First-principles data

Mg3Sn2ZnO6 (Pm) by B3LYP -> theoretical direct band gap 3.408 eV
aluminum arsenide (AlAs), strained +1.5% in shear between [001] and [110] by RS-DDH -> theoretical direct band gap 2.730 eV; vs observed: unstrained AlAs (F-43m): smallest direct gap = 3.13 eV (Γ point)
zircon (ZrSiO$_4$), +4.5% biaxial strain parallel to (110) by HSE -> theoretical direct band gap 6.353 eV
Mg5S3SeTe (Imm2), at 0.5 GPa by HSE -> theoretical direct band gap 2.859 eV
rock-salt InN (Fm-3m), strained +4.5% in shear between [110] and [001] by HSE -> theoretical direct band gap 1.699 eV, strain energy per atom 10.98 meV/atom, σ$_{shear}$ 6.266 GPa; vs observed: unstrained InN (P63mc): band gap = 0.67 eV (direct)
Al3PAs2 (I-4m2), +2% biaxial strain in the (001) plane, other dimensions held by r²SCAN -> theoretical direct band gap 2.191 eV
CaLaAsSe (R3m) by WC -> theoretical direct band gap 1.113 eV
magnesium mercury zinc telluride (MgHg$_3$ZnTe$_5$) (R3m), uniaxially strained by +1.2% along [11-20] by HISS -> theoretical direct band gap 0.817 eV, strain energy per atom 0.725 meV/atom, uniaxial stress (tension positive) 0.586 GPa
indium sulfide (InS) (Pnnm), (010) plane strained biaxially by -4.5%, remaining dimensions unchanged by HSE (remark: doubtful: the result may owe much to the strain of another method's geometry) -> theoretical direct band gap 2.421 eV; vs observed: unstrained InS (orthorhombic, Pnnm): smallest direct gap = 2.58 eV (single crystal, 10 K, optical absorption)
InAlPAs (Pmm2) by r2SCAN+D3(BJ) -> theoretical direct band gap 1.369 eV
calcium zirconium selenide (Ca$_6$ZrSe$_8$) (Fm-3m), -1.5% biaxial strain parallel to (001) by HSE -> theoretical direct band gap 2.511 eV, strain energy per atom 4.371 meV/atom, mean in-plane stress σ$_∥$ (positive = tensile) -1.769 GPa
Na2KPS4 (I-42m), on the lattice of Na2TlPS4 by HSE -> theoretical direct band gap 3.758 eV
barium tin iodide (Ba$_2$SnI$_6$) (C2/m), fixed Sr$_2$SnI$_6$ cell by r2SCAN+rVV10 -> theoretical direct band gap 2.730 eV
aluminum niobium oxide (AlNbO$_4$) (Cmmm) by DFT-LDA -> theoretical direct band gap 1.500 eV
RbMg4P3 (P4/mmm) by HSE03 -> theoretical direct band gap 2.060 eV
francium zinc cadmium iodide (Fr$_2$ZnCdI$_6$) (P-3m1), fixed Fr$_2$MgZnI$_6$ cell by HSE -> theoretical direct band gap 3.028 eV